Calculated properties

formula; symmetry; experiment; functional; calculated band gap E_g [eV]
C9H14O5; No. 4; -; HSE06; 5.86
strontium zincate; No. 62; SrZnO2 (Pnma): band gap = 3.95 eV (nanostructure, optical absorption edge); HSE06; 3.85
PtZnGe; No. 129; -; r²SCAN; 0.00
MnFeP2; No. 31; -; r²SCAN; 0.00
Rb2SiF6; P63mc; -; HSE06; 9.64
Tl2Sc2ZrSe6; C2/m; -; HSE06; 1.31
Rb2Pu2ZrTe6; No. 12; -; HSE06; 1.34
AgSeO3; No. 12; -; HSE06; 1.61
K4AgU3S8; No. 166; -; r²SCAN+rVV10; 0.00
LaMn2Si; No. 160; -; r²SCAN; 0.00
Ti3Co4As4; No. 6; -; r²SCAN; 0.00
BaPbGeO4; P212121; -; HSE06; 4.73
SbBO3; C2/c; -; HSE06; 4.76
NaVO2F2; No. 4; -; HSE06; 3.86
RaPa2S6; No. 162; -; HSE06; 2.88
Pa2OBr8; No. 71; -; HSE06; 3.23